[DFT (r2SCAN)] AlB2P3 (space group P3m1): electronic DOS in a window of about ±0.4 eV centered on the Fermi energy = 0.145 states/eV per atom
[DFT (r2SCAN)] Sc₂GeSnO₇ (space group Cm): electron effective mass = 0.52 m_0
[DFT-LDA] InAlPAs (space group R3m), biaxially strained by -1.5% in the (0001) plane (remark: without LO-TO splitting): highest-frequency Γ mode without LO–TO splitting = 403 cm-1
[DFT (r2SCAN)] TaW₂Mo₂C₅ (space group P3m1), P3m1 ordering, 17% unlike pairs: enthalpy of formation = -0.24 eV atom⁻¹
[PBE+U] K₄CdNi₃F₁₂ (space group R3̄m): enthalpy of formation = -2.66 eV atom⁻¹
[SevenNet-0 (machine-learned potential)] InGaPSb (space group Pmm2), biaxially strained by +2.4% in the (100) plane: elastic strain energy = 7.056 meV/atom, mean in-plane normal stress in the tension-positive convention = 1.621 GPa
[PET-MAD-S 1.6 (machine-learned potential)] Zr4CAs4 (space group I4/mmm): volume per atom = 26.2 Å³/atom
[DFT-LDA] Ge₃SSeTe (space group P3m1): modulus of rigidity (Hill average) = 32.61 GPa, Young's modulus (Voigt–Reuss–Hill average) = 80.88 GPa, elastic stiffness constant C11 = 121.3 GPa, elastic stiffness constant C12 = 30.02 GPa, elastic stiffness constant C13 = 31.56 GPa
[hybrid DFT (HSE06)] Pb₄Sb₂S₅Te₂ (space group R3̄m): calculated bandgap energy = 0.64 eV
[PET-MAD-S 1.6 (machine-learned potential)] cubic SrSnO3 (space group Pm-3m): volume per atom = 13.4 Å³/atom; vs measured: SrSnO3 (Pnma): volume = 13.07 Å³/atom (diffraction)
[PET-MAD-S 1.6 (machine-learned potential)] 2H-GaSb, under +1.12% shear between [11̄00] and [112̄0] (remark: without LO-TO splitting): highest-frequency Γ mode without LO–TO splitting = 222 cm-1; vs measured: unstrained GaSb (zinc blende, F-43m): highest zone-centre phonon = 225.6 cm⁻¹ (Raman scattering)
[DFT (PBEsol)] MnCoGe (space group P6₃/mmc), +2% (0001) biaxial strain, out-of-plane dimension fixed: magnetization M = 1.00 Bohr magnetons per atom; vs measured: unstrained MnCoGe (Ni2In type, P63/mmc): saturation moment per atom = 0.9 μB
[SevenNet-0+D3(BJ) (machine-learned potential)] In2GeSiO7 (space group Cm) (remark: without LO-TO splitting): highest-frequency Γ mode without LO–TO splitting = 1047 cm-1
[PET-OMat-S (machine-learned potential)] Cd₄S₂SeTe (space group R3m): volume per atom = 29.5 Å³/atom
[vdW-DF2] ordered KCl₀.₅Br₀.₅ (space group R3̄m): lowest Γ-point phonon frequency excluding acoustic modes (imaginary reported as negative) = 90.54 cm-1
[DFT (PBEsol)] rock-salt LaS (space group Fm3̄m): electronic DOS in a window of about ±0.2 eV centered on the Fermi energy = 0.547 states/eV per atom, Fermi velocity averaged over the Fermi surface = 7.215 10⁵ m/s, modulus of rigidity (Hill average) = 43.33 GPa, Young's modulus (Voigt–Reuss–Hill average) = 112.1 GPa, elastic stiffness constant C11 = 221.9 GPa, elastic stiffness constant C12 = 24.66 GPa
[DFT (PBEsol)] AgCuIn (space group I4mm), ε_[001] = -0.5%, uniaxial: electronic DOS in a window of about ±0.2 eV centered on the Fermi energy = 0.252 states/eV per atom, Fermi velocity averaged over the Fermi surface = 11.85 10⁵ m/s, elastic strain energy = 0.138 meV/atom, axial stress under uniaxial loading (tensile positive) = -0.436 GPa
[WC] ZrS₂, freestanding sheet, under an in-plane biaxial strain of +1.5%: calculated bandgap energy = 0.81 eV
[DFT (PBEsol)] hexagonal La2O3 (space group P-3m1), at 6 GPa: lowest Γ-point phonon frequency excluding acoustic modes (imaginary reported as negative) = 112.4 cm-1, relative permittivity εr (electronic contribution, averaged over directions) = 4.956; vs measured: La2O3 (P-3m1) at ambient pressure: electronic permittivity = 4 (from refractive index squared)
[DFT (r2SCAN)] Mg2CdZnSe4 (space group Pm): enthalpy of formation = -1.12 eV atom⁻¹
[SCAN] GaBN₂ (space group P3m1): volume per atom = 8.8 Å³/atom
[WC] Tl2ClBr (space group P4/mmm): lowest Γ-point phonon frequency excluding acoustic modes (imaginary reported as negative) = 24.70 cm-1
[DFT (PBE)] ordered Ge₀.₅Si₀.₅O₂ (space group C2): volume per atom = 16.1 Å³/atom
[DFT-LDA] In₃AlPAs₃ (space group R3m), biaxially strained by +1.5% in the (0001) plane (remark: doubtful: the gap is so narrow that the bands may be inverted): hole eff. mass (directional harmonic avg.) = 0.057 m_0